First-principles data

hexagonal-diamond Ge (P63/mmc), +0.75% biaxial strain in the (0001) plane
functional: Tersoff (force field)
volume per atom: 22.9 A^3/atom
lab value: unstrained Ge (Fd-3m): volume = 22.63 Å³/atom (diffraction)

GeO₃Zn₂ (P3m1)
functional: MACE-MPA-0 (machine-learned potential)
volume per atom: 13.9 A^3/atom

BaO₆PbSn₂ (Amm2), (001)-plane biaxial strain: -0.8%
functional: PET-OMat-S (machine-learned potential)
volume per atom: 14.4 A^3/atom

C14 Laves phase Fe₂Ti (P6₃/mmc), +3.6% uniaxial strain parallel to [0001]
functional: EAM (force field)
volume per atom: 13.5 A^3/atom
lab value: unstrained Fe2Ti (P63/mmc): volume = 13.00 Å³/atom (diffraction)